Formula & Symmetry & System & Method & Result & measured \\
\hline
CsGeTaS5 & P-1 & at 3 GPa & r2SCAN & maximum distance from S to its first-shell neighbors 2.529 angstrom; volume strain ε$_{V}$ -12.88 % & - \\
monoclinic lanthanum copper oxide La$_{3}$CuO$_{6}$ & No. 10 & - & PBEsol & directional harmonic mean hole mass ⟨1/m$_{h}$*⟩⁻¹ 2.449 m_e; Hill shear modulus 54.73 GPa; Young's modulus (Voigt–Reuss–Hill average) 144.1 GPa; Poisson's ratio (Voigt–Reuss–Hill average) 0.316; polycrystalline longitudinal sound velocity 5.552 km s⁻¹ & - \\
Fr2NaLiTe2 & P-4m2 & - & PBEsol & electron effective mass m* 0.18 m_e & - \\
alpha-MnMoO4-type CrVO$_{4}$ & No. 12 & at 1.5 GPa & PBEsol & volume 11.4 Å³/atom & CrVO4 (C2/m) at ambient pressure: volume = 11.66 Å³/atom (293 K, diffraction) \\